DFT results

In the lab, Ga0.75Al0.25N (alloy, P63mc) shows a band gap of 3.95 eV (film, 106 nm, 300 K, spectroscopic ellipsometry). DFT (r2SCAN) gives ordered Ga0.75Al0.25N (010) (Cm, #8) (6.3 Å thin film) a calculated minimum direct band gap of 2.441 eV. DFT (r2SCAN) predicts that a neutral native Ge interstitial (Ge_i) in Sr2IrPt3Ge4 (P-4m2, #115) (periodic cell with 30 atoms) has a largest host-atom relaxation distance of 0.971 Å. Experiment gives undoped Zn3Ta2O8 (C2/c) a band gap of 4.5 eV (powder, UV-Vis diffuse reflectance). hybrid DFT (HSE06) predicts that a Pd dopant on a Ta site (Pd_Ta) in Zn3Ta2O8 (C2/c, #15) (1-in-4 replacement) (remark: doubtful) has a calculated max. energy gap near EF of 1.736 eV. LAK gives a C dopant on an O site (C_O) (6-fold site) in barium zirconate (I4/mcm, #140) (with 16.7% carbon) a total spin moment ms of the cell of 2 μB and a largest atomic spin magnetic moment of 0.755 μB. LDA (VWN) predicts that a two-dimensional structure of Y2CBr2 (R-3m, #166) (1 ML) has a CBM effective mass of 0.32 m_0. BEEF-vdW predicts that Rh substituting for Ni in Rb3NiO2 (P42/mnm) (1 in 4) has a total spin moment ms of the cell of 4.999 μB and a largest atomic spin magnetic moment of 1.323 μB. optPBE-vdW gives a two-dimensional structure of titanium disulfide (P63mc, #186) (3-layer slab) a cleavage energy Ecl of 0.36 J/m2. PET-OMAD-S (machine-learned potential) gives the neutral C vacancy (V_C) (site 1 of 2) in Ta5C2N3 (Cm, #8) (30-atom supercell, referenced to the pure elements) an energy of formation of 2.16 eV. hybrid DFT (HSE06) predicts that CsAcTe2 (R-3m, #166) has an atomic volume of 46.4 Å³ per atom. PET-OMAD-S (machine-learned potential) gives CaMg5As4 (P-3m1, #164) an atomic volume of 21.9 Å³ per atom. DFT (LDA) predicts that CaScS2 (R-3m) has an electronic density of states near the Fermi level (within about 0.4 eV) of 0.426 states/eV per atom. DFT (PBEsol) predicts that Ba3In4Ge2 (010) (C2/m, #12) (4.8 Å thin film) has a vacuum work function of 2.71 eV. DFT (r2SCAN) predicts that a film with its surfaces parallel to the (100) planes of Ti2Pd2In (≈11-Å-thick layer with the outermost Pd substituted by Cu, indices in the ordered crystal's lattice basis) (remark: doubtful: the cells may be in different spin or electronic states, so their differences needn't come from the stated change) has an electronic density of states near the Fermi level (within about 0.2 eV) of 0.748 states/eV per atom. DFT (PBEsol) gives Nb6AlSi2C3 (Cmcm, #63) (remark: doubtful: the average over energy may be far from the value at the Fermi level itself, and can even change the other way) an electronic density of states near the Fermi level (within about 0.4 eV) of 0.397 states/eV per atom. HISS gives vacancy-ordered double perovskite rubidium hexabromopalladate (110) (7.3 Å thin film) a calculated Eg of 2.42 eV. DFT (r2SCAN) gives MoAlN2 (11-20) (P3m1, #156) (4.5 Å thin film) a vacuum work function of 3.35 eV. r²SCAN-L predicts that GaAl2As3 (Cm, #8) has a hole eff. mass (directional harmonic avg.) of 0.223 m_0. HSE06+D3(BJ) predicts that CuSO3 (C2/m) (remark: doubtful) has a calculated max. energy gap near EF of 2.744 eV. r²SCAN+D3(BJ)-ATM predicts that SrRh2B2 (010) (Fddd, #70) (7.0 Å thin film) has a vacuum work function of 3.77 eV. mBEEF predicts that S substituting for N in Sc3SnCN (P-3m1) (1 in 6) has an electronic density of states near the Fermi level (within about 0.4 eV) of 0.353 states/eV per atom. DFT (r2SCAN) gives neutral antisite W on the Ti sublattice (W_Ti) in TiWB2 (Amm2, #38) (periodic cell with 28 atoms) an electronic density of states near the Fermi level (within about 0.4 eV) of 0.260 states/eV per atom. DFT (r2SCAN) gives a neutral Pt vacancy (site 1 of 4) in Sr3YPt8 (Cm) (36-atom cell) an electronic density of states near the Fermi level (within about 0.4 eV) of 0.555 states/eV per atom. DFT (PBEsol) predicts that YNbN2O (Pmc21) has a θD from elastic constants of 483.9 K. rVV10 gives a two-dimensional structure of Ge4SSe2Te (Pm, #6) (3-layer slab) (remark: doubtful) an electron affinity of 3.72 eV.